{"formula": "PtRh2", "sg": "I4/mmm", "xc": "PET-MAD-S 1.6 (machine-learned potential)", "average volume per atom [Å^3/atom]": 14.3}
{"formula": "Si4GeSn3", "sg": "Pmm2", "case": "pressurized to 2 GPa", "xc": "DFT-HSE06", "average volume per atom [Å^3/atom]": 24.7}
{"formula": "Ca3ZnO", "sg": "Pm-3m", "xc": "DFT-r2SCAN", "average volume per atom [Å^3/atom]": 22.2}
{"formula": "SrAuF5", "sg": "P-1", "xc": "PET-MAD-S 1.6 (machine-learned potential)", "average volume per atom [Å^3/atom]": 16.9}
{"formula": "Ag5BrI4", "sg": "I4/mmm", "case": "+1% biaxial strain in the (110) plane", "xc": "r2SCAN+D4", "average volume per atom [Å^3/atom]": 27.7}
{"formula": "PbAg2S2", "sg": "P-3m1", "xc": "DFT-r2SCAN", "average volume per atom [Å^3/atom]": 22.3}
{"formula": "GaAl3N3As", "sg": "P3m1", "case": "-2.4% (0001) biaxial strain", "xc": "DFT-r2SCAN", "average volume per atom [Å^3/atom]": 12.8}
{"formula": "indium tribromide", "sg": "C2/m", "xc": "MACE-MPA-0+D3(BJ) (machine-learned potential)", "average volume per atom [Å^3/atom]": 31.4, "lab value": "volume = 30.33 Å³/atom (diffraction)"}
{"formula": "Cs2AcLaS4", "sg": "P2/m", "xc": "DFT-HSE06", "average volume per atom [Å^3/atom]": 33.9}
{"formula": "CoTe5", "sg": "P2/m", "case": "pressurized to 2 GPa", "xc": "BEEF-vdW", "average volume per atom [Å^3/atom]": 28.2}
{"formula": "Ba3In2O6", "sg": "I4/mmm", "case": "-1% (110) biaxial strain", "xc": "BEEF-vdW", "average volume per atom [Å^3/atom]": 17.9, "lab value": "unstrained Ba3In2O6 (I4/mmm): volume = 17.29 Å³/atom (diffraction)"}
{"formula": "In4GaP3As2", "sg": "R3m", "case": "uniaxial strain ε = -1.5% along [11-20]", "xc": "DFT-PBEsol", "average volume per atom [Å^3/atom]": 25.2}
{"formula": "AlB2N3", "sg": "P-4m2", "case": "pressurized to 3 GPa", "xc": "DFT-r2SCAN", "average volume per atom [Å^3/atom]": 7.2}
{"formula": "YTiAl4", "sg": "F-43m", "xc": "HISS", "average volume per atom [Å^3/atom]": 17.9}
{"formula": "Sc6Ga2C", "sg": "Fm-3m", "xc": "DFT (LDA)", "average volume per atom [Å^3/atom]": 18.1}
{"formula": "WNi4", "sg": "I4/m", "case": "uniaxial strain ε = +2.4% along [110]", "xc": "MEAM (force field)", "average volume per atom [Å^3/atom]": 11.7, "lab value": "unstrained WNi4 (I4/m): volume = 11.67 Å³/atom (diffraction)"}
{"formula": "Ga3B2As4Sb", "sg": "Cm", "xc": "PET-MAD-S 1.6 (machine-learned potential)", "average volume per atom [Å^3/atom]": 19.7}
{"formula": "CdMgSSe", "sg": "R3m", "xc": "MS-PBEl", "average volume per atom [Å^3/atom]": 26.3}
{"formula": "TaNb2Si2C5", "sg": "P3m1", "xc": "DFT-HSE06", "average volume per atom [Å^3/atom]": 12.5}
{"formula": "CdO", "sg": "F-43m", "xc": "PBEsol+D3", "average volume per atom [Å^3/atom]": 16.0, "lab value": "CdO (Fm-3m): volume = 12.94 Å³/atom (diffraction)"}
{"formula": "Ca2LaNbO6", "sg": "I4/m", "xc": "DFT-PBEsol", "average volume per atom [Å^3/atom]": 14.2}
{"formula": "BaZn3Al4", "sg": "P4/mmm", "xc": "DFT (LDA)", "average volume per atom [Å^3/atom]": 19.2}
{"formula": "CaScGe2", "sg": "Amm2", "xc": "TPSS", "average volume per atom [Å^3/atom]": 21.7}
{"formula": "ZrGa2Ge", "sg": "I4/mmm", "xc": "rev-vdW-DF2", "average volume per atom [Å^3/atom]": 17.5}
{"formula": "MgB2GeO6", "sg": "R-3", "case": "+3% biaxial strain in the (11-20) plane", "xc": "r2SCAN+rVV10", "average volume per atom [Å^3/atom]": 9.0}
{"formula": "AlPO2S2", "sg": "P1", "xc": "SevenNet-0 (machine-learned potential)", "average volume per atom [Å^3/atom]": 19.8}
{"formula": "Rb3NaH4Po4", "sg": "Imm2", "xc": "PET-MAD-S 1.6 (machine-learned potential)", "average volume per atom [Å^3/atom]": 32.2}
{"formula": "InBiTa2O8", "sg": "P-1", "xc": "DFT-PBEsol", "average volume per atom [Å^3/atom]": 12.7}
{"formula": "HfZr2Se6", "sg": "P-31m", "xc": "vdW-DF-C09", "average volume per atom [Å^3/atom]": 24.5}
{"formula": "chalcopyrite copper gallium ditelluride", "xc": "optB88-vdW", "average volume per atom [Å^3/atom]": 29.0}
{"formula": "YNiAl5", "sg": "P4/mmm", "xc": "r2SCAN+rVV10", "average volume per atom [Å^3/atom]": 17.1}
{"formula": "PdPtBr6", "sg": "R-3", "xc": "DFT-r2SCAN", "average volume per atom [Å^3/atom]": 25.7}